Computed values

Formula, Space group, System, Theory, Remark, Formation energy [eV per atom], observed
CsKMnF5, C2/m, -, PBE+U, -, -3.0, -
NbMoCu6, P-6m2, -, r2SCAN, -, 0.3, -
HfZr4O10, I4/m, -, PBEsol, -, -3.5, -
stannite CuZn2GaSe4, I-42m, -, r2SCAN, -, -0.7, -
HfZrVN3, P3m1, -, r2SCAN+SOC, doubtful, -1.6, -
Cs2MnCoI6, P-3m1, -, PBE, -, -0.9, -
Pd4AuAgSn4, Pm, -, r2SCAN, doubtful: it includes the strain energy of another functional's geometry, -0.4, -
ordered Hg0.8Mg0.2Te, Imm2, -, vdW-DF-cx, -, -0.3, -
Sc2InAlN4, Cmmm, -, WC, -, -1.2, -
CaTiB4C4, P4/m, -, vdW-DF, doubtful: it includes the strain energy of another functional's geometry, -0.3, -
CrMnB8, P2/m, -, LAK, doubtful: it includes the strain energy of another functional's geometry, -0.1, -
Ca2GaTaO6, I4/m, -, SevenNet-l3i5+D3(BJ) (machine-learned potential), -, -2.8, -
ordered Hf0.5Ti0.5C, P4/mmm, -, PBE, -, -0.9, -
CaPbZr2O6, P4/mmm, -, PBEsol, -, -2.9, -
ordered SnSe1.25S0.75, Cm, -, LAK, doubtful: it includes the strain energy of another functional's geometry, -0.4, -
TiWSi4, Amm2, -, PBEsol, doubtful: it includes the strain energy of another functional's geometry, -0.3, -
ZnAl, Cmmm, -, PET-OMAD-S (machine-learned potential), -, 0.1, -
Sc3In2N5, Immm, -, PBE, doubtful: it includes the strain energy of another functional's geometry, -1.0, -
strontium monoxide, P4/nmm, -, PBEsol, -, -2.6, "SrO (Fm-3m): formation enthalpy = -592 kJ/mol, or -3.068 eV/atom (298 K, Kubaschewski thermochemical tables)"
Zn2PI, R3m, -, PET-MAD-S 1.6+D3(BJ) (machine-learned potential), -, -0.5, -
Ag3Zn3Sn2, Pmm2, -, PBEsol, doubtful: it includes the strain energy of another functional's geometry, 0.0, -
Zn5HgS6, P3m1, -, PBEsol, -, -0.7, -
PbSiP2, R3m, -, r2SCAN+rVV10, -, 0.0, -
BiSbS3, Cm, -, PET-MAD-S 1.6+D3(BJ) (machine-learned potential), -, -0.4, -
TaZrC2, P4/mmm, -, LDA, -, -0.9, -
PbTiO2Te, I4mm, -, MACE-MPA-0 (machine-learned potential), doubtful: it relaxed to a cell whose proportions differ from the given one's by over 8%, -1.6, -
Sc3AlN4, P2/c, -, RPBE, doubtful: it includes the strain energy of another functional's geometry, -1.7, -
InGaSc2N4, P3m1, P3m1 order with 30% unlike pairs, MACE-MPA-0 (machine-learned potential), -, -0.9, -
Hf3Si3As8, C2, -, PET-OMat-S+D3(BJ) (machine-learned potential), -, -0.2, -
WMo2N3, Cm, -, PBEsol, doubtful: it includes the strain energy of another functional's geometry, -0.5, -
Hf3Ta2, P3m1, -, LDA, doubtful: it includes the strain energy of another functional's geometry, 0.2, -
barium nickel tantalate, P-3m1, -, TPSS, doubtful: it includes the strain energy of another functional's geometry, -2.8, -